Calculated properties

At the GW (G0W0 from PBE) level, trigonal BeCl2 [No. 164] (uniaxial [1-100] strain of +1.6%) shows a calculated energy gap of 8.00 eV. According to PBEsol, rhombohedral Mo3Fe3Sn2 [No. 166] has a calculated energy gap of 0.00 eV. At the PBE level, a sheet of NbS2 (on the lattice of MoS2) shows a calculated energy gap of 0.00 eV. At the GW (G0W0 from PBE) level, hexagonal ZnSe shows a calculated energy gap of 2.15 eV. In experiments on it, the band gap is 2.8 eV (wurtzite, 300 K, direct). According to LDA, orthorhombic Sn2SbS2Cl3 [No. 36] has a calculated energy gap of 0.72 eV. At the GW (G0W0 from PBE) level, trigonal GaAlSb2 [No. 156] shows a calculated energy gap of 0.71 eV. At the PBE+D3(BJ) level, monoclinic TiSn2PtS8 [No. 10] (uniaxial [100] strain of -0.75%) shows a calculated energy gap of 0.00 eV. According to HSEsol, wurtzite MgO (strained +3.6% in shear between [1-100] and [0001]) has a calculated energy gap of 4.87 eV. When unstrained MgO (Fm-3m) is measured, the band gap is 7.8 eV. At the PBEsol+D3(BJ)-ATM level, trigonal TiPtSSe3 [No. 156] shows a calculated energy gap of 0.00 eV. At the WC level, KCaCO3F [P-6m2] shows a calculated energy gap of 4.63 eV. According to HSE06, trigonal LaYAl2O6 [No. 164] has a calculated energy gap of 5.16 eV. At the GW (G0W0 from PBE) level, trigonal LaScO3 [No. 156] (P = 2 GPa) shows a calculated energy gap of 5.41 eV. In the lab, LaScO3 (Pnma) at ambient pressure shows a band gap of 6.0 eV (onset of optical conductivity).